First-principles data

Crystal & Space group & Method & Bulk modulus [GPa] & experiment \\
\hline
Sc₂PBr₃ & P4/mmm & PET-MAD-S 1.6 (machine-learned potential) & 61 & - \\
cubic mercury(II) telluride & F4̄3m & PET-OMAD-S (machine-learned potential) & 37 & bulk modulus 42.3 GPa \\
AgCuNiSn & Pm & PET-OMat-S (machine-learned potential) & 106 & - \\
In₃GaPSb₂As & Pmm2 & PET-OMAD-S (machine-learned potential) & 50 & - \\
Th₈Cd₃Cu & P422 & SevenNet-0 (machine-learned potential) & 72 & - \\
L12 PdPt₃ & - & DFT (PBEsol) & 270 & - \\
FeCoNi & I4mm & MEAM (force field) & 193 & FeCoNi (alloy, Fm-3m): bulk modulus 177 GPa (from single-crystal sound velocities) \\
PbZnTe2 & P63mc & DFT-LDA & 27 & - \\
IrPtSi₂ & Pmc2₁ & PET-OMat-S (machine-learned potential) & 196 & - \\
ordered Sn₀.₆₂₅Ge₀.₁₂₅Si₀.₂₅ & Cm & GFN1-xTB (tight binding) & 59 & - \\
beta-tritin tetranitride & - & r2SCAN meta-GGA & 126 & Sn3N4 (Fd-3m): bulk modulus 158 GPa (powder, high-pressure X-ray diffraction in argon) \\
MgCdIn4O8 & F-43m & r2SCAN meta-GGA & 147 & - \\